Formula	Space group	Case	Functional	Computed min. direct gap [eV]	lab value
Cu2SiS3	Cmc21	+2% uniaxial strain along [100]	DFT (LDA)	1.490	unstrained Cu2SiS3 (Cc): band gap = 2.56 eV (powder)
monoclinic Cd$_2$HgZnSe$_4$	#8	-	TASK	1.390	-
Al4AsSb3	Amm2	-	TASK	1.615	-
tetragonal CaTl$_2$SiSe$_4$	#121	-	AM05	0.970	-
BaTiWO6	P312	-	DFT (r2SCAN)	3.572	-
tetragonal AgIn$_2$AsS$_2$	#119	at a pressure of 1 GPa	hybrid DFT (HSE06)	0.838	-
rhombohedral TiSiC$_2$	#160	at a pressure of 12 GPa	LDA (VWN)	1.334	-
rhombohedral Ga$_2$Al$_2$BAs$_5$	#160	biaxially strained by +1.5% in the (10-10) plane	r²SCAN+rVV10	0.332	-
tetragonal KMg$_4$PAs$_2$	#123	-	DFT (PBEsol)	1.194	-
monoclinic Tl$_2$Pb$_2$S$_3$	#12	biaxially strained by +1% in the (001) plane	BEEF-vdW	1.087	-
orthorhombic BeZn$_3$Se$_2$Te$_2$	#25	at a pressure of 3 GPa	DFT (PBEsol)	1.488	-
HgBeZn₂S₂Se₂	P2, monoclinic	-	hybrid DFT (HSE06)	2.082	-
hexagonal Be$_3$N$_2$	-	biaxially strained by -1.2% in the (0001) plane	RS-DDH	6.770	Be3N2 (Ia-3): band gap = 3.8 eV (film, ellipsometry)
trigonal Sr$_2$CaS$_3$	#164	-	DFT (r2SCAN)	3.436	-
trigonal LaYO$_3$	#164	at a pressure of 5 GPa	GW (G₀W₀@r²SCAN)	5.473	-
rhombohedral CsSbCl$_6$	#148	-	rSCAN	2.532	-
Zn2SnGeP4	I-4	on the lattice of Cd2SnGeP4	revPBE0	1.820	-
zinc-blende ZnSe	-	+1.5% strain applied along the [110] axis	HSEsol	2.213	ZnSe (F-43m): band gap = 2.7 eV (p-type)
tetragonal ordered Ba$_{0.75}$Ca$_{0.25}$S	#123	-	DFT (r2SCAN)	2.488	-
SnTiSi2O7	C2	-	DFT (r2SCAN)	1.822	-
rock-salt GaN	Fm-3m	-3% biaxial strain in the (111) plane, other dimensions held	TM	3.267	unstrained GaN (wurtzite, P63mc): band gap = 3.5 eV
cubic ZrMnCoGe	#216	at the lattice parameters of TiMnCoGe	DFT (r2SCAN)	0.504	-
chalcopyrite ZnSiSb$_2$	-	-	DFT (LDA)	0.836	-
chalcopyrite MgSiN$_2$	#122	-	r²SCAN0	6.053	MgSiN2 (Pna21): smallest direct gap = 6.35 eV (film, optical transmittance)